DFT results

With r²SCAN+U, we obtain for SrMoO3 (C2/m) a V/N of 12.8 Å3/atom.

Calculations on Cd5Zn7Se8S4 (P1) with r²SCAN yield a V/N of 24.0 Å3/atom.

Calculations on NaZr6Ni3As7 (P-6m2) with r²SCAN yield a V/N of 18.6 Å3/atom.

With r²SCAN, we obtain for CsLiB2C14 (Amm2) a V/N of 12.1 Å3/atom.

Calculations on HgBe4Te5 (I-4) with r²SCAN+rVV10 yield a V/N of 24.5 Å3/atom.

With r²SCAN+rVV10, we obtain for Li2V7Si4S16 (P1) a V/N of 18.0 Å3/atom.

With r²SCAN+rVV10, we obtain for PtCOI2 (C2/c) a V/N of 28.3 Å3/atom.

Calculations on Ba10CuB5N12 (P4_2/mnm) with r²SCAN yield a V/N of 19.9 Å3/atom.

Calculations on Ce16Cu2Zr3O40 (P-4) with r²SCAN yield a V/N of 12.9 Å3/atom.

With r²SCAN, we obtain for ScCuSb (P-6m2) a V/N of 20.1 Å3/atom.

Calculations on BC2N (R3m) with r²SCAN+rVV10 yield a V/N of 5.8 Å3/atom.

Calculations on LaCo4B (P6/mmm) with r²SCAN yield a V/N of 13.0 Å3/atom.

Calculations on BaRu2Ga5 (C2/m) with r²SCAN yield a V/N of 21.2 Å3/atom.

Calculations on HfMo2O8 (P6_3/m) with r²SCAN yield a V/N of 22.2 Å3/atom.

Calculations on Sn2TeSe3 (R-3m) with r²SCAN+rVV10 yield a V/N of 28.4 Å3/atom.

Calculations on Tl2Si4O9 (P6_3/m) with r²SCAN yield a V/N of 12.5 Å3/atom.

Calculations on CdS (P42/mnm) with r²SCAN yield a V/N of 26.7 Å3/atom. As measured, CdS (F-43m) has a volume of 24.81 Å³/atom (diffraction).

With r²SCAN0, we obtain for Sr8Ca7AgO16 (C2/m) a V/N of 15.4 Å3/atom.

With r²SCAN0, we obtain for Ba26ScO26N (I4mm) a V/N of 20.7 Å3/atom.

With r²SCAN, we obtain for CaTaSbO6 (Pna21) a V/N of 12.4 Å3/atom.

With r²SCAN, we obtain for Mn2Fe(CN)6 (P-31m) a V/N of 13.3 Å3/atom.

With r²SCAN+U, we obtain for Li2NiCoO4 (P-1) a V/N of 8.2 Å3/atom.

With r²SCAN, we obtain for RuPtSn2 (P-3m1) a V/N of 19.6 Å3/atom.

Calculations on NiPt6Zn2 (Amm2) with r²SCAN yield a V/N of 14.3 Å3/atom.

Calculations on Ba2B2O5 (P2_1) with r²SCAN yield a V/N of 15.9 Å3/atom.

Calculations on Rb3Ta5O14 (P-62m) with r²SCAN yield a V/N of 14.8 Å3/atom.

Calculations on SbP6 (C2/m) with r²SCAN+rVV10 yield a V/N of 21.6 Å3/atom.

Calculations on CsTaS3 (Cmc2_1) with r²SCAN+rVV10 yield a V/N of 27.6 Å3/atom.

With HSE06, we obtain for MgBe2S3 (Cc) a V/N of 16.8 Å3/atom.

Calculations on CuZn2GaTe4 (I-42m) with r²SCAN+rVV10 yield a V/N of 27.6 Å3/atom.

Calculations on Ge15TeO32 (C2) with r²SCANh yield a V/N of 9.3 Å3/atom.

Calculations on Ge5O(AsO4)6 (P-31c) with r²SCAN+rVV10 yield a V/N of 14.2 Å3/atom.